First-principles data

manganese oxide MnO2 (space group No. 227)
functional: r2SCAN+rVV10
remark: not the ground state
theoretical largest spacing between adjacent energy levels near the Fermi level: 1.407 eV
theoretical HOMO-LUMO gap: 1.407 eV
observed: MnO2 (P42/mnm): band gap = 0.26 eV (powder)

Pd2AsSe (space group No. 14), (001) face, 14.2 Å film
functional: r²SCAN
nearest-neighbor distance averaged over all atoms: 2.481 Å
film thickness (nucleus to nucleus): 14.08 Å
shortest interatomic distance: 2.426 Å